Simulation summary

Crystal & Symmetry & System & Functional & Average volume per atom [A^3/atom] & expt. \\
\hline
LuTaSe$_4$ & #13 & -1% [010] uniaxial strain & DFT-PBEsol & 23.5 & - \\
strontium metatantalate (SrTa$_2$O$_6$) & #55 & - & DFT-r2SCAN & 13.4 & SrTa2O6 (Pnma): volume = 13.12 Å³/atom (diffraction) \\